rhombohedral scandium tantalum nitride (ScTaN$_{2}$) (No. 160) by PBEsol => calculated E$_{gap}$ 0.00 eV
rhombohedral indium lutetium aluminum selenide (In$_{2}$LuAlSe$_{6}$) (No. 146) by DD-PBE0 => calculated E$_{gap}$ 1.33 eV
Mg2Sc2N2SO (I4/mmm) by HSE06 => calculated E$_{gap}$ 1.97 eV
hexagonal AgAs2CuSr2 (P-6m2) by r²SCAN0 => calculated E$_{gap}$ 1.54 eV
rhombohedral TaAu$_{3}$SeTe$_{3}$ (No. 160) by GW (G0W0 from HSE06) => calculated E$_{gap}$ 1.70 eV
tetragonal Pt-Al compound PtAl$_{4}$ (No. 139) by PBEsol => calculated E$_{gap}$ 0.00 eV
In2Ga2AlSb5 (R3m) by CAM-B3LYP+SOC => calculated E$_{gap}$ 2.18 eV
orthorhombic indium gallium aluminum antimonide (InGa$_{2}$AlSb$_{4}$) (No. 38), -1% biaxial strain in the (100) plane by HSE06 => calculated E$_{gap}$ 0.84 eV
Ba6STeSe4 (C2/m) by HSEsol => calculated E$_{gap}$ 2.60 eV
tetragonal GaLi2ScSe4 (I-4) by DD-r²SCANH => calculated E$_{gap}$ 3.85 eV
Rh2PtNiAl4 (R-3m), +3% shear strain between [1-100] and [0001] by LDA => calculated E$_{gap}$ 0.00 eV
LaSc2Ga3 (P4/mmm), -0.8% biaxial strain in the (001) plane by HISS => calculated E$_{gap}$ 0.00 eV
SrCaNI (P63mc) by evGW0@r²SCAN => calculated E$_{gap}$ 3.28 eV
rhombohedral rubidium silver hydride (Rb$_{4}$AgH$_{5}$) (No. 166) by evGW@r²SCAN => calculated E$_{gap}$ 3.24 eV
monoclinic Sr-Ca-Ag-Zn compound Sr$_{5}$CaAg$_{4}$Zn$_{2}$ (No. 12), at 8 GPa by r²SCAN+D4 => calculated E$_{gap}$ 0.00 eV
tetragonal Sr-Ca-La-Cu compound SrCaLa$_{2}$Cu (No. 123) by SG4 => calculated E$_{gap}$ 0.00 eV
tetragonal La-Y-Al compound LaYAl$_{2}$ (No. 123) by r²SCAN => calculated E$_{gap}$ 0.00 eV
Pb2SnSTe2 (Cm) by HSE06 => calculated E$_{gap}$ 0.60 eV
tetragonal yttrium platinum phosphide (YPt$_{3}$P) (No. 99), -1% biaxial strain in the (001) plane by HSEsol => calculated E$_{gap}$ 0.00 eV
orthorhombic Ti-Mo compound TiMo$_{2}$ (No. 65) by PBEsol => calculated E$_{gap}$ 0.00 eV
rhombohedral cesium iron fluoride (CsFeF$_{6}$) (No. 166) by r²SCAN (remark: doubtful: two programs disagree under PBEsol) => calculated E$_{gap}$ 2.31 eV
rhombohedral InGeS (No. 166) by r²SCAN => calculated E$_{gap}$ 0.67 eV
monoclinic niobium molybdenum silicide (NbMoSi$_{4}$) (No. 12), at 6 GPa by r²SCAN => calculated E$_{gap}$ 0.00 eV
rhombohedral Hf-W-Al compound Hf$_{2}$WAl$_{3}$ (No. 166) by HISS => calculated E$_{gap}$ 0.00 eV
tetragonal ordered GeAs$_{0.25}$P$_{0.75}$ (No. 107), at 3 GPa by HSEsol => calculated E$_{gap}$ 0.00 eV
rhombohedral ZnSnF$_{6}$ (zinc hexafluorostannate) (No. 148) by DSH => calculated E$_{gap}$ 10.23 eV
SrSn2S3 (C2/m) by RS-DDH => calculated E$_{gap}$ 1.02 eV
monoclinic Sr$_{2}$BrClI$_{2}$ (No. 8) by DD-RSH-CAM => calculated E$_{gap}$ 6.55 eV
zinc-blende CdSe (F-43m), -3% uniaxial strain along [110] by HSE06 => calculated E$_{gap}$ 1.38 eV [experiment: unstrained CdSe (zincblende, F-43m): band gap 1.67 eV]
hexagonal GaTlSSe (No. 186) by HSE06+D3(BJ) => calculated E$_{gap}$ 0.85 eV
chalcopyrite silver aluminium diselenide by MS2 => calculated E$_{gap}$ 1.67 eV [experiment: band gap 2.55 eV]
TiIr2In (I4/mmm) by HISS => calculated E$_{gap}$ 0.00 eV